DFT results

| Crystal | Space group | Case | Method | Remark | Result | measured |
|---|---|---|---|---|---|---|
| LaMnSbO6 | No. 149 | - | GGA-PBEsol | without LO-TO splitting | maximum zone-center phonon frequency (no LO-TO splitting) 673 cm-1 | - |
| Ba2SrY3Ag3Al3 | No. 44 | same cell size and shape as Ba2SrY3Ag3In3 | r²SCAN+SOC | - | D(E) averaged from about 0.4 eV below to about 0.4 eV above E_F 0.686 states/eV per atom | - |
| C8H7SbSe2 | No. 4 | - | r²SCAN+D3(BJ) | - | mean first-shell distance at the Se site 1.775 angstrom | - |
| La3Rh2NiSn3 | No. 189 | - | r²SCAN | - | stiffness matrix element C33 156.2 GPa; stiffness matrix element C44 48.21 GPa; ν (Hill average) 0.311; polycrystalline P-wave velocity 4.222 km s⁻¹; speed of sound (shear waves, polycrystal) 2.212 km s⁻¹; Θ_D (elastic) 260.4 K | - |
| Ga2AlAsP2 | No. 20 | - | r²SCAN | - | static dielectric constant 11 | - |
| TiNiCo2 | P4/mmm | - | SevenNet-l3i5 (machine-learned potential) | doubtful: it relaxed to a cell whose proportions differ from the given one's by over 8%; without LO-TO splitting | maximum zone-center phonon frequency (no LO-TO splitting) 286 cm-1 | - |
| TiSe | Pnma | - | GGA-PBEsol | - | heat of formation -1.2 eV/atom | TiSe (phase not stated): formation enthalpy = -222 kJ/mol (298.15 K, provisional value, uncertainty 42 kJ/mol, phase homogeneity range uncertain, calorimetry) |
| MoTaNb2W4 | No. 12 | - | PET-OMat-S (machine-learned potential) | - | heat of formation -0.1 eV/atom | - |
| BaVO3 | Pm-3m | +3% uniaxial strain along [111], other dimensions held | GGA-PBEsol | - | average nearest-neighbour interatomic distance 2.126 angstrom; shortest bond length from Ba to its first coordination sphere 2.756 angstrom; distance from barium to the furthest atom in its first coordination sphere 2.812 angstrom | - |
| Mn4NiCu5 | No. 156 | - | PBEsol+DMFT | not the ground state | maximum dynamically screened moment of a d shell in the paramagnetic state 2.708 μ_B; largest instantaneous d-shell moment m_inst 3.109 μ_B | - |
| wolframite-type nickel molybdate | - | parallel (FM) spin order | TASK | - | calculated bandgap 0.9 eV | NiMoO4 (P2/c): band gap = 1.7 eV (polycrystal, 295 K, optical reflectance edge) |
| BaCa5O6 | C2/m | - | HSE | doubtful | hole conductivity effective mass (directional harmonic mean) 1.240 mₑ | - |
| silver tetracyanoborate | No. 215 | at 1.5 GPa | WC | - | calculated minimum direct band gap 4.261 eV | - |
| SnHgZn2S4 | No. 121 | - | HSE | - | density 4.913 g/cc; average nearest-neighbour interatomic distance 2.453 angstrom; unit-cell edge length a 5.703 angstrom; lattice constant c 12.02 angstrom; mean Sn-site bond distance (CN = 4) 2.763 angstrom | - |
| Sc5CuSe6S2 | No. 160 | - | N12-SX | - | calculated bandgap 1.9 eV | - |
| γ-tungsten trioxide | - | [010]–[001] shear strain: +1.5% | GGA-PBEsol | - | effective mass of electrons 0.38 mₑ | unstrained WO3 (P21/c): electron mass = 0.9 m_e (298 K, approximate value) |
| BaMgAg2Nb2O8 | No. 147 | - | r²SCAN | - | cell volume per atom 15 A^3/atom | - |
| TiNbMo5 | No. 42 | uniaxial strain ε = +0.5% along [010] | GGA-PBEsol | - | calculated bandgap 0.0 eV | - |
| VMo2 | No. 164 | - | MS0 | - | heat of formation -0.1 eV/atom | - |
| ordered Mg0.5Zn0.5O | No. 156 | - | GGA-PBEsol | - | lowest Γ-point phonon frequency excluding acoustic modes (imaginary reported as negative) 130.8 cm-1; average high-frequency dielectric constant 3.802; static refractive index n(0) averaged over directions 1.950 | - |
| ScHfNO2 | I212121 | +1% biaxial strain in the (001) plane | HSE | - | unit-cell edge length a 5.413 angstrom; b lattice parameter 5.727 angstrom; lattice constant c 7.925 angstrom; density 7.285 g/cc; average nearest-neighbour interatomic distance 2.078 angstrom; shortest bond length from Hf to its first coordination sphere 2.046 angstrom | - |
| 4H-tin disulfide | - | uniaxial strain ε = -2% along [11-20] | r²SCAN+D3(BJ) | - | cell volume per atom 23 A^3/atom | - |
| NbMn3Te4 | P-43m | - | GGA-PBEsol | - | magnetization M 1.5 μB/atom | - |
| MgS2 | No. 166 | - | SCAN | - | calculated minimum direct band gap 1.482 eV | - |